Computed values

Task: estimate the r2SCAN meta-GGA result for Li2SSe2TeTl2 [P1, #1].
Answer: formation energy -0.70 eV/atom

Task: estimate the MACE-MPA-0+D3(BJ) (machine-learned potential) result for magnesium cadmium zinc oxide (MgCdZn3O5) [R3m, #160].
Answer: lowest optical phonon at the zone centre (negative if imaginary) 39.24 cm⁻¹

Q: What does PET-OMat-S+D3(BJ) (machine-learned potential) give for CaFeOS [P2_1, #4] (+1.2% biaxial strain parallel to (100))?
A: The highest zone-centre vibration of the computed cell is 535.3 cm⁻¹, the energy relative to the unstrained cell is 2.151 meV/atom and the mean in-plane stress, positive in tension is 1.553 GPa.

Q: What does r2SCAN meta-GGA give for Cu2Si [Immm]?
A: The density of states within about 0.2 eV of the Fermi level is 0.255 states/eV per atom, the mean Fermi velocity is 8.772 10⁵ m/s, the Drude plasma energy (mean over directions) is 7.450 eV and the resistivity times mean free path, ρλ (mean over directions) is 8.880 10⁻¹⁶ Ω m².

Q: What does r2SCAN meta-GGA give for Sc2Te3 [P21/m]?
A: The electron effective mass is 0.64 m_e.

Task: estimate the HSE06 hybrid DFT result for SrNi2Si2 [I4/mmm].
Answer: calculated band gap 0.00 eV

Q: What does DFT-LDA give for 1T-Se2Ta?
A: The volume is 20.5 Å³/atom.
Experimentally, Se2Ta (P63/mmc) has a volume of 21.75 Å³/atom (diffraction).

Q: What does r2SCAN meta-GGA give for AsGa5N2P2 [R3m, #160]?
A: The lowest optical phonon at the zone centre (negative if imaginary) is 54.54 cm⁻¹.

Q: What does HISS give for zinc gallium tin nitride (ZnGa2SnN4) [I-4, #82]?
A: The calculated smallest direct gap is 2.915 eV and the hole mass (harmonic mean over directions) is 0.416 m_e.

Q: What does DD-r²SCANH give for Bi2GeTe4 [R-3m, #166] (lattice parameters set to SnBi2Te4 values)?
A: The calculated smallest direct gap is 1.100 eV.
Experiment gives unstrained Bi2GeTe4 (R-3m) a band gap of 0.2 eV (0 K).

Q: What does SCAN give for CaGeO [P4/nmm] (on the lattice of CaGeN)?
A: The density of states within about 0.2 eV of the Fermi level is 0.248 states/eV per atom.

Task: estimate the r2SCAN meta-GGA result for La2OS2 [Ibam, #72].
Answer: volume 22.6 Å³/atom

Task: estimate the PET-OMAD-S (machine-learned potential) result for YRh3Ga2 [P6/mmm].
Answer: formation energy -0.77 eV/atom

Task: estimate the TPSS result for silver gold tin antimonide (Ag2Au2SnSb) [P4mm, #99] (remark: doubtful: it includes the strain energy of another functional's geometry).
Answer: energy of mixing from Ag4SnSb and Au4SnSb in the P4mm structure -50.35 meV/atom

Q: What does r²SCAN+rVV10 give for intermetallic Co3Cu [I4/mmm, #139]?
A: The volume is 10.9 Å³/atom.

Task: estimate the SevenNet-0 (machine-learned potential) result for Ca2AuCuP2 [P-6m2] (-1% biaxial strain in the (10-10) plane).
Answer: lowest optical phonon at the zone centre (negative if imaginary) 34.94 cm⁻¹

Q: What does DFT (PBEsol) give for SrBa3S4 [P4/mmm]?
A: The formation energy is -2.14 eV/atom.

Task: estimate the r²SCAN+D3(BJ) result for Br4I2NbO2Ta [Cm, #8].
Answer: lowest optical phonon at the zone centre (negative if imaginary) -122.6 cm⁻¹

Q: What does HSE06 hybrid DFT give for intermetallic Ti2HfRh3 [P4/mmm, #123]?
A: The lowest optical phonon at the zone centre (negative if imaginary) is 72.88 cm⁻¹.

Task: estimate the HSE06 hybrid DFT result for zirconium nitride (Zr3N2) [R-3c, #167].
Answer: calculated band gap 0.00 eV

Task: estimate the r2SCAN meta-GGA result for intermetallic Sc2Co2Al [Immm, #71] (remark: without LO-TO splitting).
Answer: highest zone-center phonon 356 cm-1

Q: What does r²SCANh give for DyHBr2 [P63/mmc]?
A: The magnetic moment is 1.25 μB/atom.

Task: estimate the PET-OMat-S (machine-learned potential) result for LaYCu2 [P4/mmm].
Answer: bulk modulus 61 GPa

Task: estimate the r²SCAN+D3(BJ) result for Ba2Bi2O2Te3 [C2/m, #12] (remark: doubtful: it includes the strain energy of another functional's geometry).
Answer: formation energy -1.58 eV/atom

Q: What does r2SCAN meta-GGA give for YTi2Ru3 [P4/mmm]?
A: The lowest optical phonon at the zone centre (negative if imaginary) is 88.44 cm⁻¹.

Task: estimate the TM result for TiCu3 [P4/mmm] (remark: doubtful).
Answer: magnetic moment 0.24 μB/atom

Task: estimate the r2SCAN meta-GGA result for Na2HgSiS4 [I-42m] (-1.5% uniaxial strain along [110]).
Answer: lowest optical phonon at the zone centre (negative if imaginary) 42.34 cm⁻¹

Q: What does N12 give for CSi6Sn5 [C2, #5] (remark: doubtful: it includes the strain energy of another functional's geometry)?
A: The formation energy is 0.30 eV/atom.

Q: What does r2SCAN meta-GGA give for C [Fd-3m]?
A: The static dielectric constant is 5.8.
In the lab, it shows a static permittivity of 5.58 (diamond).

Task: estimate the r2SCAN meta-GGA result for MgAg2GeS4 [P-42m].
Answer: electron effective mass 0.31 m_e

Q: What does PET-OMat-S+D3(BJ) (machine-learned potential) give for In3AlAs4 [R3m] (+1.6% uniaxial strain along [11-20]) (remark: without LO-TO splitting)?
A: The highest zone-center phonon is 351 cm-1.

Task: estimate the r2SCAN meta-GGA result for wurtzite AlP [P63mc].
Answer: volume 20.5 Å³/atom